Computed values

formula	space group	system	expt.	theory	remark	result
hexagonal LuNi5	P6/mmm, hexagonal	+1.2% biaxial strain in the (11-20) plane	unstrained LuNi5 (P6/mmm): volume 13.39 Å³/atom (diffraction)	DFT (PBEsol)	-	mean atomic volume 12.9 Å^3/atom
tetragonal ordered ZnS0.5Se0.5	P-4m2, tetragonal	-	-	DFT (PBE)	-	lattice parameter a 3.956 Å; cell parameter along the c axis 11.16 Å; calculated density 4.596 g/cm³; average nearest-neighbor distance ⟨d_NN⟩ 2.410 Å
SnSi2	P-3m1	on the lattice of GeSi2	-	GFN1-xTB (tight binding)	-	single-crystal elastic constant C44 13.67 GPa
rhombohedral Mg2TiSiO6	R3, rhombohedral	-	-	GW (G0W0@PBE)	-	calculated lowest direct bandgap 5.756 eV
tetragonal ordered Hf0.5Ti0.5O2	I-4m2, tetragonal	-0.75% biaxial strain in the (001) plane	-	PET-MAD-S 1.6 (machine-learned potential)	-	strain energy E_s 1.245 meV/atom; average in-plane stress (tensile positive) -2.082 GPa
rhombohedral BaSr2P2O8	R-3m, rhombohedral	-	-	DFT (PBE)	-	calculated lowest direct bandgap 5.502 eV
2H-molybdenum(IV) telluride	-	-2% biaxial strain in the (0001) plane	unstrained MoTe2 (2H, P63/mmc): band gap 1.0 eV	HSE06@PBE	-	calculated VBM–CBM gap 1.10 eV
rhombohedral AgAsSe2	R-3m, rhombohedral	at 0.5 GPa	-	r2SCAN meta-GGA	-	volumetric change -0.670 %
Ca2TiSnO6	Amm2	-	-	MACE-MPA-0 (machine-learned potential)	-	E_form -2.75 eV atom⁻¹
rhombohedral MgNiTi2O6	R3, rhombohedral	+2% biaxial strain in the (0001) plane, other dimensions held	-	rigid-ion Morse (force field)	-	strain energy E_s 11.60 meV/atom; average in-plane stress (tensile positive) 8.438 GPa
NbMo3	P4/mmm	-	-	SevenNet-0 (machine-learned potential)	-	Hill-averaged shear modulus G_H 39.03 GPa; E_Hill 111.0 GPa; single-crystal elastic constant C11 286.4 GPa; single-crystal elastic constant C12 226.6 GPa; single-crystal elastic constant C13 208.8 GPa; single-crystal elastic constant C33 289.1 GPa
tetragonal ordered Zr0.5Ti0.5N	P4/mmm, tetragonal	-	-	r2SCAN meta-GGA	doubtful: it includes the strain energy of another functional's geometry	total energy with respect to the C2/m structure 24.25 meV/atom